crystal  symmetry  case  measured  functional  remark  static dielectric constant ε0
tetragonal lanthanum oxyfluoride  -  -3.6% uniaxial strain along [110]  -  GGA-PBEsol  -  14
aluminum nitride  No. 216  -  AlN (F-43m): static permittivity 8.07 (film, from the ellipsometric dielectric function)  PBE+D3  -  8
CdMgSSe  No. 156  +2.4% biaxial strain in the (10-10) plane  -  GGA-PBE  doubtful  9
tetragonal YOCl  P4/nmm  -  -  r²SCAN  -  16